Calculated properties

HSE gives V<sub>3</sub>Cr<sub>4</sub>W<sub>5</sub> in #44 a density of states within about 0.4 eV of the Fermi level of 0.438 states/eV per atom and an energy of mixing from VW3 and VCr3 in the Fm-3m structure of 46.29 meV/atom.
r²SCAN predicts that ScGaAlN<sub>3</sub> in #107 (at 10 GPa) (remark: without LO-TO splitting) has a highest zone-center phonon frequency of 773 cm-1.
MACE-MPA-0 (machine-learned potential) gives Zr<sub>4</sub>TiIn in #123 a lowest optical phonon at the zone centre (negative if imaginary) of 66.17 cm⁻¹.
HSE gives InAl<sub>2</sub>SbAs<sub>2</sub> in #8 (remark: doubtful: it includes the strain energy of another functional's geometry) a formation energy of -0.43 eV/atom.
HSE gives caesium oxide in #225 a calculated band gap of 2.79 eV. Experimentally, Cs2O (R-3m) has a band gap of 2.0 eV (n-type).
r²SCAN gives RhCuTe<sub>4</sub> in #10 (-0.8% uniaxial strain along [100]) a volume of 25.6 Å³/atom.
RS-DDH gives SrCaNI in #160 (on the lattice of SrCaNBr) a calculated band gap of 3.15 eV.
LAK predicts that CsLiMnTe<sub>2</sub> in #119 (-0.8% biaxial strain in the (001) plane) (remark: not the ground state) has a net magnetic moment of 1.00 μB/atom.
r²SCAN predicts that Ta<sub>3</sub>Nb<sub>4</sub> in #139 (+1.5% biaxial strain in the (110) plane) has a strain normal to the (110) plane of -2.156 %.
PBEsol+DMFT predicts that Nb<sub>2</sub>MoPt in #225 has a largest lasting moment of a d shell in the paramagnet of 0.130 μB, a largest instantaneous moment of a d shell of 1.735 μB and a mass enhancement of the quasiparticles of 1.095.
r²SCAN predicts that Sc<sub>2</sub>InAl<sub>3</sub>N<sub>6</sub> in #164 has a mean electron effective mass of 0.51 m_e.
HSE gives NaAlAsH in #186 (+2% uniaxial strain along [11-20]) a calculated smallest direct gap of 3.210 eV.
DD-RSH-CAM predicts that MgCa<sub>2</sub>F<sub>6</sub> in #162 has a calculated band gap of 13.45 eV.
PET-OMAD-S (machine-learned potential) gives InNbO4 in Cmcm a volume of 14.8 Å³/atom. Measurements on InNbO4 (P2/c) find a volume of 11.96 Å³/atom (diffraction).
PBEsol+D3(BJ) predicts that InGa<sub>5</sub>P<sub>6</sub> in #146 has a formation energy of -0.32 eV/atom.
DFT-LDA gives Mg<sub>2</sub>CdO<sub>3</sub> in #164 (+0.8% biaxial strain in the (10-10) plane) an energy relative to the unstrained cell of 1.370 meV/atom and a mean in-plane stress, positive in tension of 2.619 GPa.
GW (G0W0 from HSE06) predicts that Mg<sub>2</sub>NH in #166 has a calculated band gap of 2.63 eV.
PET-OMat-S (machine-learned potential) gives NiCu<sub>5</sub> in #187 a formation energy of 0.01 eV/atom.
GGA-PBEsol gives Sr3MgAg2 in P4/mmm an elastic constant C33 of 37.54 GPa, an elastic constant C44 of 18.13 GPa, a Drude plasma energy (mean over directions) of 4.777 eV, a Drude plasma energy (in the basal plane) of 4.859 eV, a Drude plasma energy (along c) of 4.607 eV and a resistivity times mean free path, ρλ (mean over directions) of 12.93 10⁻¹⁶ Ω m².
GGA-PBEsol predicts that NiCuAl2 in I-4m2 has a formation energy of -0.38 eV/atom.
GFN1-xTB (tight binding) predicts that B3 beryllium selenide (+2.4% biaxial strain in the (111) plane, other dimensions held) has an energy relative to the unstrained cell of 13.50 meV/atom and a mean in-plane stress, positive in tension of 5.016 GPa.
r²SCAN predicts that Pb<sub>7</sub>Si in #160 has a density of states within about 0.2 eV of the Fermi level of 0.258 states/eV per atom.
r²SCAN gives Zr2Co2Ag in Immm (on the lattice of Zr2Co2Cu) a lowest optical phonon at the zone centre (negative if imaginary) of 118.2 cm⁻¹.
r²SCAN gives LaSc3S4 in Pm-3m (-0.75% biaxial strain in the (001) plane) (remark: without LO-TO splitting) a highest zone-center phonon frequency of 391 cm-1.
rVV10 predicts that PdPt<sub>2</sub>Te<sub>3</sub>Se<sub>3</sub> in #146 has a density of states within about 0.4 eV of the Fermi level of 0.415 states/eV per atom and a highest zone-centre vibration of the computed cell of 183.2 cm⁻¹.
SevenNet-l3i5 (machine-learned potential) gives MgLa<sub>2</sub>GaN in #123 a volume of 22.9 Å³/atom.
PBEsol on HSE06 bands with spin–orbit coupling gives tin(II) sulfide in #36 an electron mobility at 300 K (mean over directions) of 141.7 cm²/(V s), an electron mobility at 300 K (in the strained plane, on average) of 177.3 cm²/(V s), an electron mobility at 300 K (normal to the strained plane) of 70.41 cm²/(V s), a hole mobility at 300 K (mean over directions) of 145.4 cm²/(V s), a hole mobility at 300 K (in the strained plane, on average) of 101.0 cm²/(V s) and a hole mobility at 300 K (normal to the strained plane) of 234.4 cm²/(V s). When SnS (Pnma) is measured, the electron mobility is 8.3 cm²/(V s) (polycrystal, n-type, grain-boundary scattering present) and the hole mobility is 90 cm²/(V s) (295 K).
r²SCAN predicts that RhPtAs in #216 has a formation energy of -0.34 eV/atom.
DD-r2SCANH predicts that BiAlO<sub>3</sub> in #148 has a calculated smallest direct gap of 5.471 eV.
GGA-PBEsol gives ScCu<sub>3</sub>In<sub>2</sub>O<sub>6</sub> in #164 a mean electron effective mass of 0.51 m_e.
r²SCAN gives Pb<sub>2</sub>CaBiBr<sub>2</sub>Cl in #123 a density of states within about 0.2 eV of the Fermi level of 0.131 states/eV per atom.
rVV10 predicts that GeBi<sub>2</sub>Te<sub>4</sub> in #166 (-1.5% uniaxial strain along [0001]) has an energy relative to the unstrained cell of 0.812 meV/atom and a uniaxial stress, positive in tension of -0.515 GPa.